At the DFT-LDA level, Cu4In3ScO8 (C2/m, no. 12) shows a mean atomic volume of 13.2 A^3/atom.

According to SCAN, TiNbMo2 (Imm2, no. 44) (+1.6% uniaxial strain along [100], other dimensions held) has a calculated Eg of 0.00 eV.

According to DFT-LDA, high-temperature hexagonal CsCuCl3 has a magnetic moment of 0.00 Bohr magnetons per atom.

At the r2SCAN meta-GGA level, ordered GeSe0.25Te0.75 (C2/m, no. 12) shows a mean atomic volume of 25.5 A^3/atom.

According to RPBE, GeSb2S4 (I-4m2, no. 119) (at 1 GPa) has a calculated Eg of 0.00 eV.

According to DFT-LDA, GaAl2P3 (P3m1, no. 156) (-1.6% biaxial strain in the (0001) plane) (remark: without LO-TO splitting) has an ω_max(Γ) of 457 cm-1.

At the r2SCAN meta-GGA level, rock-salt LiBr (+1.8% shear strain between [001] and [110]) shows a static dielectric constant κ of 14.3. As measured, unstrained LiBr (Fm-3m) has a static permittivity of 13.2 (table mostly at 300 K).

At the r2SCAN meta-GGA level, GeSc2Se2Te2 (I-4m2, no. 119) (+2% biaxial strain in the (001) plane, other dimensions held) shows a mean nearest-neighbour distance of 2.773 angstrom, a minimum first-shell coordination distance d_min of Te of 2.858 angstrom and a longest center-to-vertex distance in the Te coordination polyhedron of 2.951 angstrom.

According to vdW-DF-cx, simple cubic Bi (Pm-3m) has a density of states within about 0.2 eV of the Fermi energy of 0.564 states/eV per atom.

At the DFT (PBEsol) level, tetragonal CsO2 (I4/mmm) (-1% biaxial strain in the (001) plane) (remark: without LO-TO splitting) shows an ω_max(Γ) of 1190 cm-1. In experiments on unstrained CsO2 (I4/mmm), the highest zone-centre phonon is 1137 cm⁻¹ (300 K, Raman).

According to PET-OMAD-S (machine-learned potential), Pt3S4Se2 (P-3m1) (remark: doubtful: it includes the strain energy of another functional's geometry) has an enthalpy of formation of -0.38 eV atom⁻¹.

At the DFT (PBEsol) level, ordered Ta0.5Nb0.5Co2 (F-43m, no. 216) (+2% uniaxial strain along [001], other dimensions held) shows a calculated Eg of 0.00 eV.